With rSCAN, we obtain for thallium arsenic selenide (space group #160) a V/N of 30.1 A^3/atom. In experiments on it, the volume is 28.50 Å³/atom (diffraction).
With PET-MAD-S 1.6 (machine-learned potential), we obtain for RuRhAl2 (space group #225) a V/N of 13.3 A^3/atom.
With DFT-r2SCAN, we obtain for GaBSb2 (space group #115) a V/N of 23.1 A^3/atom.
Calculations on Al6P5As (space group #156) ((0001) in-plane biaxial strain of +1%) with DFT-PBEsol yield a V/N of 21.2 A^3/atom.
Calculations on rock-salt CsBr (space group Fm-3m) (at 3 GPa) with PET-OMat-S (machine-learned potential) yield a V/N of 42.1 A^3/atom.
Calculations on CrMoN2 (space group #25) with DFT-PBEsol yield a V/N of 8.9 A^3/atom.
With DFT-r2SCAN, we obtain for Li2AgIn (space group F-43m) a V/N of 17.4 A^3/atom. When it is measured, the volume is 17.74 Å³/atom (diffraction).
With DFT (LDA), we obtain for Sc2GaAl2N5 (space group #44) a V/N of 11.8 A^3/atom.
Calculations on PtNi5Al2 (space group #166) with DFT-PBEsol yield a V/N of 11.7 A^3/atom.
Calculations on ScPb2TaO6 (space group #25) with MACE-MPA-0 (machine-learned potential) yield a V/N of 14.2 A^3/atom.
With DFT-r2SCAN, we obtain for KMgLaWO6 (space group F-43m) a V/N of 12.3 A^3/atom.
With GFN1-xTB (tight binding), we obtain for zinc blende gallium(III) nitride a V/N of 12.9 A^3/atom. When GaN (P63mc) is measured, the volume is 11.52 Å³/atom (diffraction).
With PBE+D3(BJ), we obtain for Bi2Te2Se (space group #166) ((0001) in-plane biaxial strain of -1%) a V/N of 31.4 A^3/atom.
With DFT-PBE, we obtain for CdMn3Te4 (space group P-3m1) (at 3 GPa) a V/N of 23.6 A^3/atom.
With PET-MAD-S 1.6 (machine-learned potential), we obtain for Cr3Co3Ir2 (space group #187) ((0001) in-plane biaxial strain of -0.8%) a V/N of 11.5 A^3/atom.
Calculations on Fe6GaBi (space group #187) ((0001)-layered antiferromagnetic order) with DFT-PBEsol yield a V/N of 12.7 A^3/atom.
With MACE-MPA-0 (machine-learned potential), we obtain for gallium sesquisulfide (space group #167) a V/N of 18.8 A^3/atom. Experimentally, Ga2S3 (Cc) has a volume of 21.34 Å³/atom (294 K, diffraction).
Calculations on ordered Sc0.8Al0.2N (space group #71) ((010) in-plane biaxial strain of +0.8%) with PET-MAD-S 1.6 (machine-learned potential) yield a V/N of 10.8 A^3/atom.
With MACE-MPA-0 (machine-learned potential), we obtain for In4PAs2Sb (space group #6) ((001) in-plane biaxial strain of +1.5%) a V/N of 31.0 A^3/atom.
With DFT-r2SCAN, we obtain for trigonal magnesium antimonide a V/N of 26.2 A^3/atom. Measurements on it find a volume of 26.18 Å³/atom (diffraction).
With PET-OMat-S (machine-learned potential), we obtain for Nb2W2Mo (space group #8) ((001) in-plane biaxial strain of +3%) a V/N of 17.3 A^3/atom.
With PBE+D3(BJ), we obtain for In2GaSb3 (space group #44) a V/N of 33.3 A^3/atom.
With DFT-PBE, we obtain for perovskite-type rubidium niobate (space group #38) ((001) in-plane biaxial strain of -1.5%) a V/N of 14.3 A^3/atom. In the lab, unstrained RbNbO3 (Amm2) shows a volume of 13.63 Å³/atom (300 K, diffraction).
With DFT-PBEsol, we obtain for Sr2ZrRuO6 (space group P4/mmm) (remark: not the ground state) a V/N of 13.0 A^3/atom.
Calculations on CuCd2GaSe4 (space group #121) with PET-OMat-S (machine-learned potential) yield a V/N of 26.1 A^3/atom.
Calculations on Hg3Cd3STe5 (space group Pmmm) (at 1.5 GPa) with DFT-r2SCAN yield a V/N of 26.3 A^3/atom.
With DFT-PBEsol, we obtain for chalcopyrite magnesium silicon arsenide a V/N of 23.4 A^3/atom.
With DFT-PBE, we obtain for 312 MAX phase Ti3C2Ge ((0001) in-plane biaxial strain of +2.4%) a V/N of 12.8 A^3/atom.
Calculations on 3C-SiC (space group F-43m) (at 12 GPa) with PET-OMat-S (machine-learned potential) yield a V/N of 10.0 A^3/atom. When SiC (F-43m) at ambient pressure is measured, the volume is 10.35 Å³/atom (diffraction).
Calculations on GdCuZn (space group #44) with DFT-PBE yield a V/N of 19.5 A^3/atom.
With PET-MAD-S 1.6 (machine-learned potential), we obtain for wurtzite InP (space group P63mc) a V/N of 25.7 A^3/atom. Measurements on InP (F-43m) find a volume of 25.03 Å³/atom (diffraction).
With PET-MAD-S 1.6 (machine-learned potential), we obtain for CsCl-type rhodium aluminide a V/N of 13.2 A^3/atom.